Calculated properties

compound, symmetry, case, functional, remark, cell volume per atom [Å^3/atom], observed
LuScTi2O7, C2, -, DFT-PBEsol, -, 13.5, -
InGaAlSb3, P63mc, -, PET-OMat-S (machine-learned potential), -, 32.3, -
Si5GeN8, Pm, (001)-plane biaxial strain: +3%, MACE-MPA-0 (machine-learned potential), -, 11.3, -
ScInN2, P4/mmm, +1.5% uniaxial deformation along [001], PET-OMat-S+D3(BJ) (machine-learned potential), -, 12.1, -
TiAl, P-6m2, -, SevenNet-l3i5 (machine-learned potential), -, 16.6, -
CaSrZr2O6, P4/mmm, pressurized to 5 GPa, DFT-PBEsol, -, 13.6, -
CoRu3Si4, Pm, at 2 GPa, DFT-PBE, -, 13.1, -
cubic CaTiO3, Pm-3m, (001)-plane biaxial strain: +1%, PET-OMat-S (machine-learned potential), -, 11.9, unstrained CaTiO3 (Pnma): volume 11.18 Å³/atom (diffraction)
2H-BaMnO3, P6_3/mmc, -, DFT-PBE, not the ground state, 14.4, volume 13.54 Å³/atom (diffraction)
MnFe2, Fmmm, (010)-plane biaxial strain: +0.8%, MEAM (force field), -, 12.0, -
VMnN, I41md, +3% uniaxial strain along [100], CHGNet 0.3.0 (machine-learned potential), -, 10.5, -
La2Ni8GaCu, P-6m2, -, DFT-PBEsol, -, 14.2, -
Nb2CN, Pmm2, -, SevenNet-l3i5 (machine-learned potential), -, 11.3, -
wurtzite SiGe, P63mc, -, RPBE, -, 22.9, -
CsCl-type TiRh, -, -, revPBE, -, 15.3, TiRh (P4/mmm): volume 14.60 Å³/atom (diffraction)
Bi2Te, P4/nmm, pressurized to 2 GPa, GFN1-xTB (tight binding), -, 26.2, -